| crystal | symmetry | case | method | remark | result | lab value |
|---|---|---|---|---|---|---|
| Sr₂N₂Cl | #15 | - | DFT (PBEsol) | - | formation enthalpy -1.29 eV atom⁻¹ | - |
| Sn3Ge2 | F222 | Al substituting for Sn (site 2 of 3), 1 in 18 | DFT (PBEsol) | - | average DOS within approximately ±0.4 eV of the Fermi level 0.131 states/eV per atom | - |
| Sn₂ZnPdSr | - | slab cut parallel to the (100) plane, about 9 Å thick (on the ordered crystal's own axes), with Ni for the outermost Pd | HSE12s+SOC | - | average DOS within approximately ±0.2 eV of the Fermi level 0.424 states/eV per atom | - |
| kagome-staircase nickel orthovanadate | - | - | r2SCAN meta-GGA | - | lattice constant a 5.877 Å; unit-cell parameter b 11.37 Å; c-axis lattice parameter 8.199 Å | a = 5.936, b = 11.42, c = 8.24 Å (on the paper's own axes) |
| AlAuS₂ | #13 | (110) surface plane, 12.6 Å film | HSE06 hybrid DFT | - | E_vac − E_CBM 4.82 eV | - |
| Cd₂PbTe₃ | #1 | Pb_Cd⁰ center (site 1 of 4), 36-atom cell, from the pure elements | SevenNet-0 (machine-learned potential) | - | formation enthalpy 0.24 eV | - |
| IrRuLaP₂ | #129 | (100) surface plane, 8.4 Å film | r²SCAN+SOC | - | work function φ 3.83 eV | - |
| Cu₆Ba₂P₃ | #189 | La_Ba center, 1 in 6 | HSE06 hybrid DFT | - | average DOS within approximately ±0.4 eV of the Fermi level 0.174 states/eV per atom | - |
| Y₂Mg₄Ca₃ | #164 | (0001) surface plane, 10.2 Å film | HISS | doubtful | average DOS within approximately ±0.2 eV of the Fermi level 0.849 states/eV per atom | - |
| SnAl₄Au₃Y₂ | #21 | - | r²SCAN+SOC | - | average DOS within approximately ±0.4 eV of the Fermi level 0.292 states/eV per atom | - |
| Ir₂Sc₃Mg | #123 | (110) surface plane, 8.8 Å film | HSE06 hybrid DFT | - | work function φ 3.73 eV | - |
| Fe2CoNi4 | R3m | Al substituting for Ni (site 3 of 4), 25% Al | r2SCAN meta-GGA | - | average DOS within approximately ±0.4 eV of the Fermi level 0.881 states/eV per atom; degree of spin polarisation around EF -63.37 %; total spin moment ms of the cell 8.919 Bohr magnetons; max. atomic spin moment ms 2.891 Bohr magnetons | - |
| TaTiTe | #129 | - | rev-vdW-DF2 | - | volume per atom 21.0 Å³/atom | - |
| PbMg₂S₃ | #164 | (11-20) surface plane, 3.8 Å film | DFT (PBEsol) | - | VBM depth below vacuum 5.69 eV | - |
| Rh4Co | I4/m | (110) surface, 12.5 Å film | r2SCAN meta-GGA | - | net spin moment 0.92 μB per atom | - |
| TlK | #194 | (11-20) surface plane, 10.7 Å film | HSE06 hybrid DFT | doubtful: it includes the strain energy of another functional's geometry | surface energy γ 0.25 J/m2 | - |